Within DFT-LDA, WCrS2Se2 (P3m1, #156) (remark: doubtful: it includes the strain energy of another functional's geometry) is found to have a formation energy of -0.7 eV per atom.

Within RPBE, a sheet of VFeCl6 is found to have a magnetic moment of 0.4 μB per atom.

Within DFT (PBE), NaLiTiCoO4 (Cm) (+4.5% shear strain between [001] and [010]) is found to have an energy relative to the unstrained cell of 2.506 meV/atom and a shear stress of 2.295 GPa.

K2CuAs (Cmcm, #63) (under 1.5 GPa pressure) was studied in DFT (PBE), where its hole mass (harmonic mean over directions) equals 1.915 m_e.

A sheet of TiSSe was studied in DFT-LDA, where its work function equals 5.7 eV.

Within DFT (PBEsol), ordered GaAs0.4Sb0.6 (R3m, #160) (+1% equibiaxial strain in (0001)) is found to have an energy relative to the unstrained cell of 1.847 meV/atom and a mean in-plane stress, positive in tension of 1.206 GPa.

Within SCAN, ordered InAs0.75P0.25 (P-43m, #215) (remark: without LO-TO splitting) is found to have a highest zone-center phonon of 295 cm⁻¹.

Within PET-OMat-S (machine-learned potential), lithium gallium disulfide (R-3m, #166) is found to have a volume of 17 Å³ per atom. Experimentally, LiGaS2 (Pna21) has a volume of 19.90 Å³/atom (diffraction).

Within r²SCAN+D3(BJ), NbWMo2S8 (Pmm2, #25) (-1% equibiaxial strain in (010)) is found to have a volume of 18 Å³ per atom.

Within DFT (PBEsol), delta-MoN (P63mc) (-2% biaxial strain in the (0001) plane) (remark: doubtful) is found to have an energy relative to the unstrained cell of 16.75 meV/atom.

Within DFT (PBE), PtNi3Si4 (Cmmm, #65) (constrained to the PtNi3Al4 lattice) is found to have a density of states within about 0.2 eV of the Fermi level of 0.365 states/eV per atom.

Within DFT-LDA, PdSnSb2 (R3m, #160) (constrained to the NiSnSb2 lattice) is found to have a density of states within about 0.2 eV of the Fermi level of 0.470 states/eV per atom and a mean Fermi velocity of 7.211 10⁵ m/s.

LiHg6Cd (P4/mmm) (on the lattice of LiAu6Cd) was studied in DFT (PBEsol), where its density of states within about 0.2 eV of the Fermi level equals 0.247 states/eV per atom.

ordered InSe0.5S0.5 (P-6m2, #187) (-1% equibiaxial strain in (0001)) was studied in r²SCAN+rVV10, where its hole mass (harmonic mean over directions) equals 0.303 m_e, its energy relative to the unstrained cell equals 1.608 meV/atom and its mean in-plane stress, positive in tension equals -0.928 GPa.

Within PET-OMat-S (machine-learned potential), CoAg2Cu (P-6m2, #187) (-0.5% equibiaxial strain in (0001)) is found to have a volume of 15 Å³ per atom.

rocksalt zirconium(III) nitride (Fm-3m, #225) (+2.4% equibiaxial strain in (001)) was studied in DFT (PBEsol), where its volume equals 12 Å³ per atom. Measurements on unstrained ZrN (Fm-3m) find a volume of 11.99 Å³/atom (diffraction).

Within DFT (PBE), Mg2Zn2SeTe3 (Pmm2) (+1.8% shear strain between [001] and [010]) (remark: without LO-TO splitting) is found to have a highest zone-center phonon of 277 cm⁻¹.

Within DFT (PBEsol), CSn3 (P-4m2) is found to have a density of 6.457 g/cm³, a mean distance to the nearest neighbour of 2.439 Å, a lattice constant a of 3.374 Å, a lattice constant c of 8.317 Å and a mean distance from the Sn site to its first shell of neighbours of 2.719 Å.

LaScAl2O6 (P-3m1, #164) (-0.5% equibiaxial strain in (10-10)) was studied in PBE0, where its computed smallest direct gap equals 6.130 eV.

Within GW (G0W0@LDA), YScAlN3 (P3m1, #156) (+2.4% strain applied along the [1-100] axis) is found to have a computed smallest direct gap of 2.379 eV.

Within DFT (PBE), TaTiO4 (Cmmm, #65) (+1.5% equibiaxial strain in (100)) is found to have a longest distance from Ta to its first shell of neighbours of 2.045 Å and a strain normal to the (100) plane of -0.551 %.

Within PET-OMat-S (machine-learned potential), Pd5PtGeSi2 (Amm2, #38) is found to have a lowest optical phonon at the zone centre (negative if imaginary) of 54.83 cm⁻¹.

Within LDA (VWN), a sheet of Zr2Se3S (+3% biaxial strain in its plane) is found to have a computed band gap of 0.7 eV.

carborundum (Imm2, #44) was studied in DFT (PBEsol), where its density of states within about 0.2 eV of the Fermi level equals 0.211 states/eV per atom.